Simulation summary

PBEsol run on Mg2Si (Fm-3m, no. 225) (remark: without LO-TO splitting) finished: ω_max(Γ) = 281 cm-1 [measured: highest zone-centre phonon 266.9 cm⁻¹ (300 K, infrared-active TO mode)]
PBE run on GeSiO4 (C2, no. 5), (001) plane strained biaxially by -0.8% (remark: doubtful) finished: hole conductivity effective mass (directional harmonic mean) = 3.272 mₑ
MACE-MPA-0 (machine-learned potential) run on GaFe2 (Cmmm, no. 65), external pressure of 9 GPa finished: atomic volume = 12.3 A^3/atom
r2SCAN run on AlScLuYO6 (R3, no. 146) finished: atomic volume = 12.0 A^3/atom
LDA run on ScBN2 (P-6m2) (remark: doubtful: it relaxed to a cell whose proportions differ from the given one's by over 8%) finished: average DOS within approximately ±0.2 eV of the Fermi level = 0.458 states/eV per atom, Fermi-surface average of v_F = 1.736 10⁵ m/s
SevenNet-0 (machine-learned potential) run on VNbSm2O8 (I-4, no. 82) finished: bulk modulus = 124 GPa
PBE run on NaLaPI (P4/mmm) (remark: doubtful) finished: hole conductivity effective mass (directional harmonic mean) = 0.225 mₑ
EAM (force field) run on L10 NiAu (remark: doubtful: it relaxed to a cell whose proportions differ from the given one's by over 8%) finished: atomic volume = 14.0 A^3/atom
PET-MAD-S 1.6 (machine-learned potential) run on Ag4SrPSb (R3m, no. 160) finished: atomic volume = 21.9 A^3/atom
rVV10 run on alpha-GeS finished: atomic volume = 22.2 A^3/atom [measured: volume 20.48 Å³/atom (diffraction)]
r2SCAN run on ilmenite-type SnMgO3 finished: atomic volume = 11.3 A^3/atom
LDA run on beta-SnSe, (010) plane strained biaxially by +0.75% finished: atomic volume = 25.5 A^3/atom [measured: unstrained SnSe (Fm-3m): volume 27.27 Å³/atom (diffraction)]